C7H3F2As (P2_1/m) was studied in vdW-DF2, where its volume equals 13 Å³ per atom. Zr2MnIr2NiAl2 (P-4m2) was studied in DFT-r2SCAN, where its volume equals 15 Å³ per atom. Within mBEEF, MgSiB4 (P6/mmm) is found to have a volume of 9 Å³ per atom. Within MACE-MPA-0 (machine-learned potential), the Zr-Co-Al compound ZrCo2Al (P4/mmm) (P4/mmm atomic arrangement with 67% mixed pairs) is found to have a volume of 14 Å³ per atom. Within MACE-MPA-0+D3(BJ) (machine-learned potential), magnesium sodium aluminum selenide (Mg2NaAlSe4) (I-42m) (remark: doubtful: it relaxed to a cell whose proportions differ from the given one's by over 8%) is found to have a volume of 25 Å³ per atom. Experimentally, TlSbTe2 (R-3m) at ambient pressure has a volume of 32.93 Å³/atom (diffraction). TlSbTe2 (R-3m) (at 3 GPa) was studied in DFT-PBEsol, where its volume equals 30 Å³ per atom. the W-Pt compound WPt4 (I4/m) was studied in DFT-PBEsol, where its volume equals 15 Å³ per atom. Within DFT-r2SCAN, indium gallium aluminum arsenide (InGa4Al2As7) (R3m) is found to have a volume of 24 Å³ per atom. Within DFT-PBEsol, the Ir-Cu-Zn-Ga compound Ir4CuZnGa2 (P4/mmm) is found to have a volume of 13 Å³ per atom. KCN (R3m) (at 10 GPa) was studied in DFT (LDA), where its volume equals 14 Å³ per atom. InAl3PAs3 (Pmm2) (under uniaxial strain of -0.8% in the [001] direction) was studied in DFT-r2SCAN, where its volume equals 23 Å³ per atom. Within DFT-r2SCAN, HfZrIrCo (F-43m) (remark: not the ground state) is found to have a volume of 17 Å³ per atom. WMoP2Sb2 (Cm) (+2.4% biaxial strain in the (001) plane) was studied in DFT-PBEsol, where its volume equals 18 Å³ per atom. ordered GaSe0.5S0.5 (R3m) (+2% (0001) biaxial strain) was studied in PET-OMat-S+D3(BJ) (machine-learned potential), where its volume equals 24 Å³ per atom. Within PET-MAD-S 1.6 (machine-learned potential), HfTi2Ga4 (Immm) (at 16 GPa) is found to have a volume of 15 Å³ per atom. InGa5B2P8 (R3m) (under uniaxial strain of +0.8% in the [0001] direction) was studied in PET-OMAD-S (machine-learned potential), where its volume equals 19 Å³ per atom. Within MACE-MPA-0 (machine-learned potential), the Zr-Ti-Mn-Co compound ZrTiMn2Co2 (Imm2) is found to have a volume of 13 Å³ per atom. Within GFN1-xTB (tight binding), 1T-NbS2 (P-3m1) is found to have a volume of 15 Å³ per atom. Sc4PSeS2 (Imma) (Imma atomic arrangement with 46% mixed pairs) was studied in DFT-r2SCAN, where its volume equals 19 Å³ per atom. HfSiC2 (Pmc21) was studied in DFT-PBEsol, where its volume equals 12 Å³ per atom. Within PET-OMat-S (machine-learned potential), titanium nickel germanide (TiNiGe) (P-62m) (at 5 GPa) is found to have a volume of 14 Å³ per atom. C5H5N3Te (P-1) was studied in r2SCAN+rVV10, where its volume equals 12 Å³ per atom. the Cu-Mo compound Cu3Mo13 (Amm2) was studied in DFT-HSE06, where its volume equals 15 Å³ per atom. calcium lanthanum yttrium telluride (CaLaY2Te4) (P2/m) (under uniaxial strain of +1.6% in the [001] direction) was studied in DFT-PBEsol, where its volume equals 30 Å³ per atom.